r2SCAN+rVV10 gives CdInSbTe [R3m] a density of 5.63 g/cm³, an energy above competing phases of 134 meV/atom, a cohesive energy of 2.54 eV/atom and a states at Fermi level of 0.10 per eV per atom. r²SCAN predicts that La2Ru2RhGe [C2/m] (remark: the magnetic order is undecided) has a magnetic moment of 0.04 μB per atom. r²SCAN predicts that FeNi4 [I4/m] has a magnetisation μ0M in r2SCAN of 1.26 T, a self-consistent anisotropy field in r2SCAN of 1.0 T, a self-consistent bound on the energy product in r2SCAN of 316 kJ/m³ and a self-consistent magnetic hardness κ in r2SCAN of 0.62. r²SCAN gives Mo4Si [P213] a formation energy of -0.01 eV per atom. r2SCAN+DMFT at 600 K with a fixed double counting, paramagnetic gives LiNbFe2P2 [P21/m] (double counting: fixed, bands: r2scan, kelvin: 600) a paramagnet's gap by DMFT of 0.0 eV, a paramagnet's largest lasting local moment along one axis by DMFT of 1.00 μB and a largest instantaneous local moment along one axis by DMFT of 1.93 μB. r2SCAN+U gives GaV2O4 [P2/c] (remark: not an altermagnet) a spin polarisation of a current along its best direction of 0.00 %, a largest altermagnetic splitting of 0.00 eV and a mean altermagnetic splitting of 0.000 eV. r²SCAN predicts that Sr8CaAu6O12 [P-421c] has a computed band gap of 2.56 eV. r2SCAN+rVV10 gives SnNbF6 [I4/m] a density of 4.28 g/cm³, an energy above competing phases of 107 meV/atom and a cohesive energy of 4.84 eV/atom. r2SCAN+U gives Nb2VO5 [P-1] a magnetic moment of 0.00 μB per atom. r²SCAN gives LaMnSiB3 [I4/mmm] a magnetic moment of 0.00 μB per atom. r2SCAN+D4 gives TeS [P3121] a shear modulus of 10 GPa and a Young's modulus of 25 GPa. r²SCAN gives a (012)-oriented surface of Tl2TiO5 [Pnma] a surface energy of 0.94 J/m². Experimentally, SbCNS3F6 (P-1) has a volume of 16.53 Å³/atom (173 K, diffraction). r2SCAN+rVV10 gives SbCNS3F6 [P-1] a volume of 15.6 Å³ per atom. r²SCAN gives NbVO5 [Pc] a magnetic moment of 0.00 μB per atom. r2SCAN+U gives SrCo3O6 [C2] a magnetic moment of 0.00 μB per atom. optB86b-vdW gives KBiS [P-3m1] a computed band gap of 0.00 eV. HSE06, with r2SCAN's spin-orbit correction gives Zn2InPTe2 [Imm2] (light: sun, lifetime: 1, gap: HSE06, bands: semilocal) a computed band gap in the cell of 1.62 eV. r²SCAN predicts that AlBN2 [I-42d] has a volume of 8.0 Å³ per atom. In the lab, MgO (Fm-3m) shows a volume of 9.35 Å³/atom (300 K, diffraction). r²SCAN predicts that magnesia has a volume of 9.3 Å³ per atom. HSE06 gives Mg5VO6 [P-3m1] a computed band gap of 3.18 eV. r2SCAN+U predicts that Fe3ScO6 [Pna21] has a bulk modulus of 172 GPa. r²SCAN predicts that Li2IrTeSe5 [P-1] has a states at Fermi level of 0.18 per eV per atom. r2SCAN, at 300 K with vibrations predicts that TiVN2 [I41/amd] has a volume at 300 K with vibrations by r2SCAN of 9.38 Å³ per atom. r2SCAN+rVV10 predicts that CsGa3Te8Cl12 [Pm] has a volume of 34.7 Å³ per atom. r²SCAN gives Zr15N16 [Im-3m] a shear modulus of 155 GPa and a Young's modulus of 385 GPa. r2SCAN+rVV10 predicts that WAsO4 [Pna21] has a formation energy of -1.78 eV per atom. r2SCAN+rVV10 predicts that La2VTe5 [P21/m] has a largest atomic moment of 2.45 μB, a magnetisation of 0.00 T and a lead of parallel spins over the best other order of -68 meV per magnetic atom. r2SCAN+DMFT at 600 K with a fixed double counting, paramagnetic gives Ti3Cr2Mn3C3 [P4/mmm] (double counting: fixed, bands: r2scan, kelvin: 600) a paramagnet's gap by DMFT of 0.0 eV, a mass enhancement by DMFT of 1.37, an electronic heat capacity coefficient γ by DMFT, per formula unit of 22.8 mJ/(mol K²), a paramagnet's largest lasting local moment along one axis by DMFT of 0.46 μB and a largest instantaneous local moment along one axis by DMFT of 2.00 μB. r²SCAN predicts that Fe2Rh3Si [P4/nmm] has a density of 9.48 g/cm³, an energy above competing phases of 32 meV/atom, a cohesive energy of 5.51 eV/atom and a states at Fermi level of 0.40 per eV per atom. r2SCAN+rVV10 gives Ga4GeSb2Se [I-42m] a volume of 26.0 Å³ per atom. r2SCAN+rVV10 gives Ni3BiN [P63/mmc] (remark: the magnetic order is undecided) a magnetic moment of 0.00 μB per atom. r²SCAN gives Al2HfN3 [P3m1] a density of 6.96 g/cm³, a cohesive energy of 6.32 eV/atom and a states at Fermi level of 0.034 per eV per atom.